First-principles data

formula  space group  case  method  remark  result  lab value
CdHg2Zn2Se5  R3m  +3.6% (0001) biaxial strain  Stillinger-Weber (force field)  -  volume 26.8 Å³/atom  -
NbS  Cmcm  -  CHGNet 0.3.0 (machine-learned potential)  -  volume 15.8 Å³/atom  NbS (P-6m2): volume 15.55 Å³/atom (diffraction)
NbCo  Pmma  -  rVV10  -  D(E) averaged from about 0.4 eV below to about 0.4 eV above EF 1.203 states/eV per atom; largest normal-mode wavenumber at the simulation cell's Brillouin-zone center 239.1 cm^-1  -
HfZrSi  P4/nmm  fixed HfTiSi cell  HSE06  without LO-TO splitting  highest-frequency Γ mode without LO–TO splitting 409 cm^-1  -
SrLaPd2Sb2  P-3m1  -  PBEsol  -  softest optical mode frequency at q = 0 (negative if unstable) 26.39 cm^-1  -
Ti3RuAl3Sn2  P-62m  -  HISS  -  D(E) averaged from about 0.2 eV below to about 0.2 eV above EF 0.405 states/eV per atom  -
Ti4C2SnP  P-6m2  -  SCAN  -  D(E) averaged from about 0.2 eV below to about 0.2 eV above EF 0.311 states/eV per atom  -
KAgF2  R-3m  -  DD-r²SCANH  -  calculated minimum direct band gap 7.922 eV  -
WAl5  R32  -  HISS  -  volume 15.0 Å³/atom  -
Hf2TiS3Se3  R3  -  rVV10  -  volume 23.2 Å³/atom  -
Ba2ICl3  Cm  -  vdW-DF3-opt1  -  volume 33.7 Å³/atom  -
AuCdAs  P3m1  -  LDA+SOC  -  D(E) averaged from about 0.2 eV below to about 0.2 eV above EF 0.420 states/eV per atom; average band velocity magnitude at EF 7.920 10⁵ m/s  -
BaTiO3  Amm2  -  WC  -  calculated minimum direct band gap 2.347 eV  BaTiO3 (tetragonal, P4mm): smallest direct gap 3.05 eV (single crystal, 298 K, from k^2 extrapolation, optical absorption edge)
Mn4Pd3Cu  P4/mmm  -  HISS  not the ground state  net spin moment 2.38 μB/atom  -
MgCd2ZnSe4  R3m  -  PBEsol  doubtful  ε(0) 10.1  -
RbKAu2C4  P-4m2  -  PBEsol  -  ΔEf 0.28 eV per atom  -
In2AlN3  P-3m1  -  r2SCAN  without LO-TO splitting  highest-frequency Γ mode without LO–TO splitting 632 cm^-1  -
CaCdAl8O14  C2  -  r2SCAN  -  shortest O–neighbor distance in the first coordination shell 1.727 angstrom; distance from O to its farthest first-shell neighbor 1.801 angstrom  -
MgFeGa  I4mm  -  PBEsol  not the ground state  softest optical mode frequency at q = 0 (negative if unstable) 188.9 cm^-1  -
TiPdNiGa  F-43m  -  MACE-MPA-0 (machine-learned potential)  -  volume 14.1 Å³/atom  -
Ga4AlP3As2  R3m  +1.5% biaxial strain in the (10-10) plane  PBEsol  -  strain energy Es 4.768 meV per atom; mean biaxial stress (tension positive) 2.362 GPa  -
CaY2Pt3  P4/mmm  -  WC  -  D(E) averaged from about 0.2 eV below to about 0.2 eV above EF 0.473 states/eV per atom  -
BaRuAs  P4/nmm  -1% (001) biaxial strain  HSE06  -  D(E) averaged from about 0.2 eV below to about 0.2 eV above EF 0.478 states/eV per atom; strain energy Es 2.414 meV per atom; mean biaxial stress (tension positive) -1.396 GPa  -
GaAlNAs  R3m  -  MS-B86bl  -  volume 16.3 Å³/atom  -
La2CuC  Immm  -  PBEsol  -  ΔEf -0.04 eV per atom  -
Rb3ScCl6  R-3  -  HSE06  -  ΔEf -2.24 eV per atom  -
YRu2GeSi  I4mm  -  PBEsol  -  resistivity–mean free path product in the basal plane 16.31 10⁻¹⁶ Ω m²; c-axis resistivity scaling figure of merit (ρ0λ) 9.461 10⁻¹⁶ Ω m²; Voigt-Reuss-Hill Poisson ratio ν_VRH 0.298; polycrystalline longitudinal elastic wave velocity vl 5.701 km/s; polycrystalline shear wave velocity 3.058 km/s; Debye temperature from elastic constants 397.2 K  -
FeC2N2S2  P-1  -  vdW-DF-C09  -  net spin moment 0.00 μB/atom  -
Ag2ZnI4  I-4  -  GFN1-xTB (tight binding)  -  calculated minimum direct band gap 2.954 eV  -
TiV2Ga3  Cmmm  -  r²SCAN+SOC  -  ΔEf -0.36 eV per atom  -
Cd2ZnHgTe4  Pm  -  LDA  -  mh* (harmonic average over directions) 0.091 m0  -
CaAl2B2O7  R32  -  N12  doubtful  mh* (harmonic average over directions) 4.811 m0  -